{"compound": "MgCdHgSe3", "space_group": "P3m1", "method": "PBE0@PBE", "calculated widest DOS gap near the Fermi level E_F [eV]": 1.757, "calculated ε(lowest unoccupied) − ε(highest occupied) [eV]": 1.757}
{"compound": "Mg2VBr6", "space_group": "P-31m", "system": "Se substituting for Br, 5.56% Se", "method": "r2SCAN", "calculated widest DOS gap near the Fermi level E_F [eV]": 1.147, "calculated ε(lowest unoccupied) − ε(highest occupied) [eV]": 0.567}
{"compound": "PbCl2-type calcium fluoride", "system": "Ag_Ca center, 1 in every 8 substituted", "expt.": "undoped CaF2 (Fm-3m): band gap 12.0 eV (298 K)", "method": "PBE", "calculated widest DOS gap near the Fermi level E_F [eV]": 4.860, "calculated ε(lowest unoccupied) − ε(highest occupied) [eV]": 0.504}
{"compound": "cubic Mg2OsH6", "space_group": "Fm-3m, cubic", "method": "HSE06", "calculated widest DOS gap near the Fermi level E_F [eV]": 4.643, "calculated ε(lowest unoccupied) − ε(highest occupied) [eV]": 4.643}
{"compound": "tetragonal GeSi2N4", "space_group": "I-42d, tetragonal", "system": "O_N center, 1 in every 16 substituted", "method": "HSE06@PBE", "calculated widest DOS gap near the Fermi level E_F [eV]": 1.666, "calculated ε(lowest unoccupied) − ε(highest occupied) [eV]": 1.078, "total spin magnetic moment of the cell [μB]": 0.982, "highest spin moment of any atom [μB]": 0.218}
{"compound": "rhombohedral Y3InN4", "space_group": "R-3m, rhombohedral", "system": "Sn_Y center (site 1 of 2), 1 in every 12 substituted", "method": "LDA", "calculated widest DOS gap near the Fermi level E_F [eV]": 0.339, "calculated ε(lowest unoccupied) − ε(highest occupied) [eV]": 0.000}
{"compound": "beta-silicon nitride", "system": "C_N center (site 2 of 2), 1 in every 24 substituted", "expt.": "undoped Si3N4 (cubic spinel, Fd-3m): band gap 4.8 eV (powder, soft X-ray absorption and emission spectroscopy)", "method": "HSE06@PBE", "calculated widest DOS gap near the Fermi level E_F [eV]": 2.748, "calculated ε(lowest unoccupied) − ε(highest occupied) [eV]": 2.325, "total spin magnetic moment of the cell [μB]": 1, "highest spin moment of any atom [μB]": 0.226}
{"compound": "monoclinic InGaAl2N4", "space_group": "Cm, monoclinic", "system": "Ga_In^0 center (site 1 of 2), supercell of 32 atoms", "method": "r2SCAN", "calculated widest DOS gap near the Fermi level E_F [eV]": 2.348, "calculated ε(lowest unoccupied) − ε(highest occupied) [eV]": 2.348}
{"compound": "monoclinic Zn2GeSiN4", "space_group": "Pc, monoclinic", "system": "Ge_Zn^0 center (site 2 of 2), supercell of 32 atoms", "method": "HSE06@PBE", "calculated widest DOS gap near the Fermi level E_F [eV]": 2.158, "calculated ε(lowest unoccupied) − ε(highest occupied) [eV]": 1.923}
{"compound": "hexagonal Tl3AsO4 (thallium(I) arsenate)", "space_group": "P63, hexagonal", "method": "HSE06", "calculated widest DOS gap near the Fermi level E_F [eV]": 3.570, "calculated ε(lowest unoccupied) − ε(highest occupied) [eV]": 3.570}
{"compound": "In2GaAl3N6", "space_group": "P3m1", "method": "r2SCANh", "calculated widest DOS gap near the Fermi level E_F [eV]": 2.187, "calculated ε(lowest unoccupied) − ε(highest occupied) [eV]": 2.187}
{"compound": "orthorhombic Mg3CdF8", "space_group": "Cmcm, orthorhombic", "system": "Na_Mg center (site 2 of 2), 1 in every 6 substituted", "method": "PBEsol", "calculated widest DOS gap near the Fermi level E_F [eV]": 5.228, "calculated ε(lowest unoccupied) − ε(highest occupied) [eV]": 0.000}
{"compound": "trigonal InAl5N6", "space_group": "P31m, trigonal", "system": "Zn_Al center (site 1 of 2), 1 in every 15 substituted", "method": "HSE06", "calculated widest DOS gap near the Fermi level E_F [eV]": 3.098, "calculated ε(lowest unoccupied) − ε(highest occupied) [eV]": 0.780, "total spin magnetic moment of the cell [μB]": 1, "highest spin moment of any atom [μB]": 0.404}
{"compound": "orthorhombic Sn2S3Se", "space_group": "Imm2, orthorhombic", "system": "Te_Se center, 1 in every 4 substituted", "method": "HSE06@PBE", "calculated widest DOS gap near the Fermi level E_F [eV]": 0.807, "calculated ε(lowest unoccupied) − ε(highest occupied) [eV]": 0.807}
{"compound": "orthorhombic TiO2 (titanium dioxide)", "space_group": "Pnma, orthorhombic", "system": "substitutional vanadium impurity at the titanium site, 1 in every 8 substituted", "expt.": "undoped TiO2 (phase not stated): band gap 3.1 eV (298 K)", "method": "PBE", "calculated widest DOS gap near the Fermi level E_F [eV]": 2.349, "calculated ε(lowest unoccupied) − ε(highest occupied) [eV]": 0.563}
{"compound": "monoclinic YSc2AlN4", "space_group": "P2/m, monoclinic", "system": "V_Sc^0 center (site 2 of 2), supercell of 32 atoms", "method": "PBE", "remark": "doubtful: the moment doesn't fit the electron count, so bands are partly filled on this k-mesh", "calculated widest DOS gap near the Fermi level E_F [eV]": 0.467, "calculated ε(lowest unoccupied) − ε(highest occupied) [eV]": 0.000}
{"compound": "SrAgSeF", "space_group": "P4/nmm", "system": "As substituting for Se, 25% As", "method": "WC", "calculated widest DOS gap near the Fermi level E_F [eV]": 0.771, "calculated ε(lowest unoccupied) − ε(highest occupied) [eV]": 0.000}
{"compound": "monoclinic Ga2PAs", "space_group": "Cm, monoclinic", "system": "S_P center (site 2 of 2), 25% S doping", "expt.": "undoped Ga2PAs (alloy, F-43m): band gap 2.0 eV (300 K)", "method": "PBE+D3(BJ)", "calculated widest DOS gap near the Fermi level E_F [eV]": 0.730, "calculated ε(lowest unoccupied) − ε(highest occupied) [eV]": 0.000}
{"compound": "Ga4TeSe3", "space_group": "P3m1", "method": "PBE+D3", "calculated widest DOS gap near the Fermi level E_F [eV]": 0.468, "calculated ε(lowest unoccupied) − ε(highest occupied) [eV]": 0.468}
{"compound": "tetragonal MnCr2O4 (manganese chromite)", "space_group": "I41md, tetragonal", "system": "S_O center (site 1 of 2), 1 in every 16 substituted", "expt.": "undoped MnCr2O4 (Fd-3m): band gap 2.5 eV (single crystal, 10 K, optical conductivity onset from reflectivity)", "method": "vdW-DF-cx", "calculated widest DOS gap near the Fermi level E_F [eV]": 0.869, "calculated ε(lowest unoccupied) − ε(highest occupied) [eV]": 0.869}
{"compound": "tetragonal lead titanate", "space_group": "P4mm, tetragonal", "method": "RPBE", "calculated widest DOS gap near the Fermi level E_F [eV]": 1.990, "calculated ε(lowest unoccupied) − ε(highest occupied) [eV]": 1.990}
{"compound": "monoclinic ZrGeSi4N8", "space_group": "C2/m, monoclinic", "system": "Zr_Ge^0 center, supercell of 56 atoms", "method": "HSE06@PBE", "calculated widest DOS gap near the Fermi level E_F [eV]": 2.639, "calculated ε(lowest unoccupied) − ε(highest occupied) [eV]": 2.639}
{"compound": "trigonal Ga4Al2P3As3", "space_group": "P3m1, trigonal", "method": "HSE06", "calculated widest DOS gap near the Fermi level E_F [eV]": 1.678, "calculated ε(lowest unoccupied) − ε(highest occupied) [eV]": 1.678}
{"compound": "Al2PAs", "space_group": "Cm", "method": "LAK", "calculated widest DOS gap near the Fermi level E_F [eV]": 2.155, "calculated ε(lowest unoccupied) − ε(highest occupied) [eV]": 2.155}
{"compound": "normal spinel zinc orthostannate", "system": "N_O center, 12.5% N doping", "method": "B3LYP", "remark": "doubtful", "calculated widest DOS gap near the Fermi level E_F [eV]": 0.419}
{"compound": "ZrO2", "space_group": "Pnma", "expt.": "ZrO2 (phase not stated): band gap 5.6 eV (nominal reported gap)", "method": "PBE0@PBE", "calculated widest DOS gap near the Fermi level E_F [eV]": 7.000, "calculated ε(lowest unoccupied) − ε(highest occupied) [eV]": 7.000}
{"compound": "rhombohedral CdZnSn2O6", "space_group": "R3, rhombohedral", "system": "Cd_Zn^0 center, supercell of 40 atoms", "method": "PBE+D3(BJ)", "calculated widest DOS gap near the Fermi level E_F [eV]": 1.360, "calculated ε(lowest unoccupied) − ε(highest occupied) [eV]": 1.360}
{"compound": "corundum-type gallium oxide", "system": "O_i^0 center, supercell of 40 atoms", "expt.": "undoped Ga2O3 (α, corundum, R-3c): band gap 5.1 eV", "method": "PBE", "calculated widest DOS gap near the Fermi level E_F [eV]": 2.164, "calculated ε(lowest unoccupied) − ε(highest occupied) [eV]": 2.164}
{"compound": "CuTaS3", "space_group": "Pnma", "expt.": "band gap 1.24 eV (photoluminescence)", "method": "r2SCAN", "calculated widest DOS gap near the Fermi level E_F [eV]": 0.620, "calculated ε(lowest unoccupied) − ε(highest occupied) [eV]": 0.620}
{"compound": "rhombohedral InGa3O6", "space_group": "R3, rhombohedral", "expt.": "(In0.25Ga0.75)2O3 (alloy): band gap 4.55 eV (film)", "method": "PBE", "calculated widest DOS gap near the Fermi level E_F [eV]": 1.876, "calculated ε(lowest unoccupied) − ε(highest occupied) [eV]": 1.876}
{"compound": "monoclinic HfO2", "space_group": "P21/c", "system": "neutral O vacancy (4-fold site), 24-atom cell", "expt.": "undoped HfO2 (monoclinic, P21/c): band gap 5.8 eV", "method": "PBE", "calculated widest DOS gap near the Fermi level E_F [eV]": 2.141, "calculated ε(lowest unoccupied) − ε(highest occupied) [eV]": 1.393}
{"compound": "trigonal Pb2SnI6", "space_group": "P3m1, trigonal", "method": "HSE06@PBE", "calculated widest DOS gap near the Fermi level E_F [eV]": 2.551, "calculated ε(lowest unoccupied) − ε(highest occupied) [eV]": 2.551}